Q: What does r²SCAN give for Hg2Zn3Se2Te3 (R3m)?
A: The theoretical lowest direct bandgap is 0.317 eV.

Task: estimate the GGA-PBEsol result for cobalt-site aluminum in Y₂CoAg (P4/mmm) (1 in 8).
Answer: lattice constant a 3.389 angstrom, c 7.231 angstrom, mean dopant-site bond length (CN = 8) 2.992 angstrom and volumetric strain based on volume per atom 1.453 %

Q: What does GGA-PBEsol give for Co₃Ni (I4/mmm)?
A: The minimum optical phonon frequency ω_min at the Γ point (imaginary modes negative) is 209.9 cm-1.

Task: estimate the DFT-LDA result for the (10-11) surface of CaSnO3 (R-3) (18.2 Å film).
Answer: VBM depth below vacuum 5.36 eV
In experiments on CaSnO3 (Pnma), the ionisation energy is 8.207 eV (film, 17 nm, in situ UPS).

Q: What does GGA-PBEsol give for Al₃Ga₃As₂Sb₄ (C222)?
A: The ΔEf is 0.01 eV/atom.

Q: What does r²SCAN give for CaYO₂Cl(010) surface (C2/m) (5.9 Å film)?
A: The VBM depth below vacuum is 5.22 eV.

Q: What does r²SCAN give for the neutral aluminum vacancy (next to 8 Al and 4 Ti) in TiMoAl₄ (I4̄m2) (48-atom cell)?
A: The mean outward NN displacement Δr around the defect is -0.013 angstrom.

Q: What does HSE give for the (110) surface of Bi2Si2O7 (C2/m) (5.6 Å film)?
A: The VBM depth below vacuum is 7.13 eV.

Task: estimate the GGA-PBEsol result for tungsten-site tin (next to 6 Te) in ordered W₀.₅Mo₀.₅S₀.₂₅Te₁.₇₅ (P3m1) (1 in 6) (remark: doubtful: it includes the strain energy of another functional's geometry).
Answer: substitution energy E_sub 2.61 eV

Q: What does r²SCAN give for ordered HfAl₀.₅Ga₂.₅ (Cmmm)?
A: The mean atomic volume is 16.7 Å³/atom.

Task: estimate the r²SCAN result for CaIrO₄ (P2₁/c).
Answer: lattice constant a 5.399 angstrom, lattice parameter b 5.145 angstrom, c 5.120 angstrom, ρ 6.966 g/cm^3, nearest-neighbor distance averaged over all atoms 1.951 angstrom and interaxial angle β in the conventional cell 96.61 °

Task: estimate the HLE17 result for lacunar spinel Mo₄AlS₈ (F4̄3m).
Answer: electronic density of states near the Fermi level (within about 0.4 eV) 0.443 states/eV per atom, spin polarization P close to the Fermi level -34.96 % and largest atomic spin magnetic moment 0.247 Bohr magnetons

Q: What does DFT-LDA give for the (110) surface of SrAuAs (I41md) (7.7 Å film)?
A: The VBM depth below vacuum is 4.01 eV.

Task: estimate the r²SCAN result for CaAg₂TeSe₄(110) surface (Imma) (11.3 Å film).
Answer: γ_surf 0.27 J m-2

Q: What does rVV10 give for Ca₃IrAl₃Si₂ (P6̄2m)?
A: The minimum optical phonon frequency ω_min at the Γ point (imaginary modes negative) is 107.6 cm-1.

Task: estimate the OFR2 result for silicon-site rhenium in Bi₂Si₃O₉ (P6₃/m) (1 in 6).
Answer: total magnetization of the cell 1 Bohr magnetons and largest atomic spin magnetic moment 0.779 Bohr magnetons

Q: What does vdW-DF2 give for the neutral strontium vacancy in Sr₂MgRhO₆ (I4/m) (30-atom cell, from the pure elements) (remark: not the ground state; doubtful: it includes the strain energy of another functional's geometry)?
A: The defect formation enthalpy ΔHf is 8.38 eV.

Task: estimate the AM05 result for NiCu₈(001) surface (I4/mmm) (3.6 Å film).
Answer: electronic density of states near the Fermi level (within about 0.2 eV) 0.475 states/eV per atom

Q: What does HISS give for ordered CaLaAg₄Si₃.₇₅Ge₀.₂₅ (I4mm)?
A: The electronic density of states near the Fermi level (within about 0.4 eV) is 0.218 states/eV per atom.

Q: What does HSE give for Ag₄Au₂Cu (Immm)?
A: The electronic density of states near the Fermi level (within about 0.4 eV) is 0.222 states/eV per atom.

Q: What does GGA-PBEsol give for PrCd₂(112̄0) surface (P6/mmm) (10.2 Å film)?
A: The electronic density of states near the Fermi level (within about 0.2 eV) is 2.751 states/eV per atom, the spin polarization P close to the Fermi level is 63.83 % and the largest atomic spin magnetic moment is 2.450 Bohr magnetons.

Q: What does HSE03 give for ScAu₃(100) surface (Pmmn) (9.6 Å film)?
A: The electronic density of states near the Fermi level (within about 0.2 eV) is 0.392 states/eV per atom.

Task: estimate the SevenNet-0 (machine-learned potential) result for TiWNi₂Si₂(100) surface (P2₁/m) (12.1 Å film).
Answer: γ_surf 2.27 J m-2

Q: What does r²SCAN give for Sn substituting for P in BaNi2P2O8 (R-3) (1 in 8) (remark: not the ground state)?
A: The total magnetization of the cell is 15 Bohr magnetons and the largest atomic spin magnetic moment is 1.685 Bohr magnetons.